formula  space group  case  theory  volume [Å3/atom]  experiment
Co4Al3Ge  P4/mmm  at 10 GPa  DFT (r2SCAN)  10.9  -
MgZrSe2  P63/mmc  -  vdW-DF2  22.4  -
C12Cl8N4S2  C2/m, no. 12  -  r²SCAN+rVV10  16.4  -
Fe2CoNiB4  Amm2, no. 38  under biaxial strain of -0.5% in the (010) plane  DFT (PBEsol)  7.7  -
AgPtB  P-3m1  -1% uniaxial strain along [11-20]  DFT (PBEsol)  13.0  -
YIr2In  P63/mmc  -  PET-MAD-S 1.6 (machine-learned potential)  19.6  -
HfZr2Rh3  Immm, no. 71  under biaxial strain of -1% in the (001) plane  DFT (PBEsol)  17.4  -
WMo3  P2/m, no. 10  +1.5% [001] uniaxial strain  DFT (r2SCAN)  15.9  -
Cd3Mg2Te5  R3m  -  DFT (r2SCAN)  34.6  -
PrNi5  P6/mmm, no. 191  -  DFT (PBEsol)  13.0  volume 14.12 Å³/atom (diffraction)
C6H6N2O2S  P-1, no. 2  -  rVV10  10.3  volume 10.93 Å³/atom (293 K, diffraction)
KMg4PAs2  P4/mmm, no. 123  -  PET-OMAD-S (machine-learned potential)  24.1  -
Hf6SnBi2  P-62m, no. 189  P-62m configuration, 42% heteroatomic pairs  DFT (r2SCAN)  22.8  -
NaSrRhF6  P312, no. 149  under biaxial strain of +0.8% in the (0001) plane  PET-MAD-S 1.6 (machine-learned potential)  15.1  -
Pb4GaTaO8  Cmmm, no. 65  -  DFT (PBEsol)  14.2  -
CoAg6Al  P4/mmm  -  MACE-MPA-0 (machine-learned potential)  16.7  -